When Ca4MgAl10C10 (R3m) is calculated with HSE06, without spin-orbit coupling, the computed energy gap of the photodiode's absorbing layer is 0.97 eV.

We ran r2SCAN+D4 on triclinic As2 Ga4 O11 (P1) and found that its ΔE vs. competing phases is 69 meV per atom.

We ran r2SCAN+rVV10 on Rb4Cd7In3Sb13 (R3m) and found that its formation energy is -0.31 eV per atom.

We ran DFT-r2SCAN on monoclinic Ac2 O3 (C2/m) and found that its density is 9.01 g cm⁻³, its ΔE vs. competing phases is 22 meV per atom and its cohesive energy (E_coh) is 6.68 eV per atom. In experiments on Ac2 O3 (P-3m1), the density is 9.19 g/cm³ (printed as specific gravity).

When the (210) surface plane of half-Heusler MgAgAs is calculated with DFT-r2SCAN (remark: perhaps lowered by a distortion), the surface energy σ is 0.54 J m⁻².

We ran DFT-r2SCAN on triclinic Ba(IO₃)₂·H₂O (P1̄) and found that its density is 4.67 g cm⁻³, its ΔE vs. competing phases is 0 meV per atom and its cohesive energy (E_coh) is 3.54 eV per atom. In the lab, Ba(IO3)2(H2O) (C2/c) shows a density of 4.657 g/cm³.

We ran the bands' velocities (r2SCAN, with PBEsol's spin-orbit correction) on rhombohedral Al4 As2 Ca1 Ir1 (R3̄m) (spin-orbit: if heavy) and found that its ħω_p (r2SCAN, incl. any SOC correction) is 2.94 eV.

When cubic Ge1 Ni2 O4 (Fd3̄m) (temperature: 300) is calculated with r2SCAN+U (remark: without scattering by spins), the maximum directional κL at room temperature from the r2SCAN+U phonon Boltzmann transport equation is 35.85 W/(m K), the κl,avg (300 K, isotopically pure, BTE, r²SCAN+U) is 37.07 W/(m K), the κL along a at room temperature (BTE, r2SCAN+U) is 35.85 W/(m K), the κ_lat,b (300 K, BTE, r²SCAN+U) is 35.85 W/(m K) and the r²SCAN+U Boltzmann transport lattice thermal conductivity κ_lat along [001] at room temperature is 35.85 W/(m K).

When rhombohedral Cd3 Cu6 Sb4 Se12 (R3) is calculated with DFT-r2SCAN, the volume is 25.0 Å³/atom.

When trigonal Bi2 Ca1 Mg2 (P3̄m1) (temperature: 300) is calculated with Boltzmann equation in PET-MAD, on a structure that the potential relaxed and DFT didn't, the κC/(κP + κC) at room temperature (phonon BTE, ML potential) is 1.14 %, the four-phonon scattering fraction for heat-carrying phonons at room temperature (BTE, MLIP) is 14.4 %, the Λ at κ_cum/κL = 0.5 (MLP-based phonon BTE, 300 K) is 53.6 nm, the lattice thermal conductivity along the a axis at room temperature from the Boltzmann transport equation with a machine learning interatomic potential is 3.90 W/(m K), the bb component of the lattice thermal conductivity tensor at room temperature (BTE with MLIP force constants) is 3.90 W/(m K) and the lattice thermal conductivity κL in the c direction at room temperature from the phonon BTE with a machine learning interatomic potential is 3.62 W/(m K). In experiments on Bi2 Ca1 Mg2 (P-3m1), the thermal conductivity is 2.91 W/(m K) (polycrystal, 295 K, less the electrons' part, measured total less Wiedemann-Franz electronic part).

We ran DFT-r2SCAN on rhombohedral In4 S5 (R3̄m) and found that its density is 5.02 g cm⁻³, its ΔE vs. competing phases is 84 meV per atom, its cohesive energy (E_coh) is 3.36 eV per atom and its N(EF) is 0.21 per eV per atom.

When the (310) surface of Nb5Se4 (I4/m) is calculated with DFT-r2SCAN, the surface energy σ is 0.68 J m⁻².